First-principles data

formula, space group, lab value, method, remark, highest-frequency Γ mode without LO–TO splitting [cm⁻¹]
YRu2Si2, I4/mmm, -, r²SCAN, without LO-TO splitting, 400
ZrW2O8, Pmn21, "ZrW2O8 (P213): highest zone-centre phonon 1030 cm⁻¹ (powder, 298 K, Raman)", r²SCAN, without LO-TO splitting, 1037
K5CuPoO2, P4/mmm, -, r²SCAN+rVV10, without LO-TO splitting, 634
krieselite (Al2GeO4F2), -, -, r²SCAN, without LO-TO splitting, 885
C2H3MnN9O, P21/c, -, r²SCAN+rVV10, without LO-TO splitting, 3350
BaNbS4, C2/c, -, r²SCAN+rVV10, has imaginary modes; without LO-TO splitting, 513
Sc3GeSe2, Immm, -, r²SCAN, without LO-TO splitting, 256
SnGe2F8, C2/m, -, r²SCAN+rVV10, without LO-TO splitting, 562
BOS, P1, -, r²SCAN+rVV10, without LO-TO splitting, 1356
NiTi3S6, P-31c, -, r²SCAN, without LO-TO splitting, 404
K4Zr5O12, P-3m1, -, r²SCAN, has imaginary modes; without LO-TO splitting, 881
Sr2Bi2O5, P21/m, -, r²SCAN, without LO-TO splitting, 652